| crystal | symmetry | system | experiment | theory | remark | result |
|---|---|---|---|---|---|---|
| GaO<sub>3</sub>Y | R32 | - | - | PBEsol | - | calculated lowest direct band-gap energy E<sub>dir</sub> 3.350 eV |
| Cl<sub>2</sub>GeP<sub>2</sub>Zn<sub>2</sub> | C2 | - | - | PET-OMat-S+D3(BJ) (machine-learned potential) | - | formation energy -0.37 eV/atom |
| AlN (aluminium nitride) | - | isolated sheet | - | r²SCAN | - | valence band maximum below the vacuum level 5.55 eV |
| double perovskite dicesium sodium yttrium hexachloride | - | - | volume = 30.97 Å³/atom (diffraction) | PET-OMAD-S+D3(BJ) (machine-learned potential) | - | atomic volume 28.8 Å³ per atom |
| SnGe | R-3m | -4.5% biaxial strain in the (11-20) plane, other dimensions held | - | MS2 | - | calculated band gap 0.00 eV |
| Al<sub>2</sub>TiW | Cmmm | - | - | LDA | - | atomic volume 14.9 Å³ per atom |
| Cd2SeTe | P3m1 | +0.8% biaxial strain in the (0001) plane | - | PBE | - | strain-induced change in total energy 0.688 meV per atom; average of the two in-plane principal stresses (tension taken as positive) 0.543 GPa |
| K<sub>2</sub>AgF<sub>4</sub> (potassium tetrafluoroargentate(II)) | I4/mmm | - | - | PBEsol | - | formation energy -2.06 eV/atom |
| C<sub>5</sub>Ti<sub>8</sub> | R-3m | +0.5% biaxial strain in the (0001) plane | unstrained C5Ti8 (trigonal ordered, R-3m): a = 6.115, c = 14.9 Å | PBEsol | - | a 6.105 Å; c lattice constant 14.69 Å; density 4.655 g cm⁻³; mean nearest-neighbour (NN) spacing 2.101 Å; shortest center-to-vertex distance in the Ti coordination polyhedron 2.090 Å; longest Ti–neighbour distance in the first coordination sphere 2.152 Å |
| W4MoCAs4 | P3m1 | - | - | SCAN | - | atomic volume 14.6 Å³ per atom |
| Ge<sub>2</sub>SSe | Pmn2<sub>1</sub> | at 1.5 GPa | Ge2SSe (alloy, Pnma) at ambient pressure: band gap = 1.28 eV (optical absorption) | optB88-vdW | - | calculated band gap 0.86 eV |
| MnTe | P63/mmc | +1% biaxial strain in the (11-20) plane | - | PBEsol | - | relative change in the (11-20) interplanar spacing -0.617 % |
| AsPS4 | I-4 | - | - | PET-OMAD-S (machine-learned potential) | - | lowest zone-center optical phonon frequency (negative if imaginary) 41.37 cm^-1 |
| Al<sub>3</sub>CuPt | P3m1 | +1% biaxial strain in the (0001) plane | - | AM05 | - | atomic volume 15.6 Å³ per atom |
| B2 rhodium aluminide | Pm-3m | at 10 GPa | RhAl (CsCl type, Pm-3m) at ambient pressure: a = 2.986 Å; RhAl (Pm-3m) at ambient pressure: density = 8.1 g/cm³ (X-ray) | r²SCAN | - | a 2.936 Å; density 8.521 g cm⁻³; mean nearest-neighbour (NN) spacing 2.543 Å; shortest center-to-vertex distance in the Rh coordination polyhedron 2.543 Å; longest Rh–neighbour distance in the first coordination sphere 2.543 Å; volumetric strain -4.123 % |
| AlH<sub>4</sub>Rb | I-4m2 | - | - | PBEsol | - | density 1.971 g cm⁻³; c lattice constant 4.134 Å |
| Al<sub>4</sub>Cu<sub>2</sub>IrNi<sub>3</sub> | P3m1 | - | - | PET-OMat-S (machine-learned potential) | - | bulk modulus B 141 GPa |
| GeMg<sub>2</sub>N<sub>4</sub>Si | Pc | - | - | PBEsol | - | shortest center-to-vertex distance in the Mg coordination polyhedron 2.060 Å; longest Mg–neighbour distance in the first coordination sphere 2.114 Å |
| KAuF<sub>4</sub> (potassium tetrafluoroaurate(III)) | I4/mcm | - | - | PBE | - | effective mass of electrons 3.32 mₑ |
| BN | - | sheet | - | non-SCC DFTB+LJ (tight binding) | - | lowest zone-center optical phonon frequency (negative if imaginary) 707.6 cm^-1 |
| CaMoO<sub>6</sub>Sr<sub>2</sub> | Fm-3m | - | - | PBE | - | G<sub>Hill</sub> 31.73 GPa; E<sub>VRH</sub> 87.22 GPa; elastic stiffness c11 236.2 GPa; elastic stiffness c12 55.17 GPa; elastic stiffness c44 12.84 GPa |
| Ge2InGaTe5 | P3m1 | - | - | LDA | - | density of states at the Fermi level 0.393 states/eV per atom |
| GeO<sub>4</sub>Si | C2 | -4.5% uniaxial strain along [001] | - | PBE | - | longest O–neighbour distance in the first coordination sphere 1.749 Å; average strain perpendicular to the loading direction 0.260 % |
| NOZr<sub>2</sub> | R-3m | - | - | SevenNet-0 (machine-learned potential) | - | formation energy -1.98 eV/atom |
| CHf<sub>3</sub>N<sub>4</sub>Ti<sub>2</sub> | R3m | - | - | PBE | - | D(E) averaged from about 0.2 eV below to about 0.2 eV above E<sub>F</sub> 0.338 states/eV per atom |
| Fe<sub>2</sub>TiV | P4/mmm | - | - | PBE | - | net magnetization 0.17 μB/atom |
| cubic ClCsO<sub>4</sub> | - | +1% uniaxial strain along [110] | - | PBE+D3(BJ) | - | effective mass of electrons 0.57 mₑ |
| BiZn | Pbca | +3% biaxial strain in the (001) plane | - | LDA | - | calculated band gap 0.00 eV |
| GeHfO<sub>6</sub>Si | P2 | - | - | rSCAN | doubtful | directionally averaged hole effective mass (harmonic mean) 2.551 mₑ |
| AlGa<sub>2</sub>N<sub>4</sub>Sc | P-42m | - | - | PET-MAD-S 1.6 (machine-learned potential) | without LO-TO splitting | top zone-centre optical mode 719 cm^-1 |
| Cd4Te3Se | P-43m | +3% biaxial strain in the (111) plane | - | Stillinger-Weber (force field) | - | strain-induced change in total energy 15.20 meV per atom; average of the two in-plane principal stresses (tension taken as positive) 2.431 GPa |
| cinnabar-type mercury(II) selenide | - | - | HgSe (zinc blende, F-43m): hole mass = 0.78 m_e | SCAN | - | directionally averaged hole effective mass (harmonic mean) 1.205 mₑ |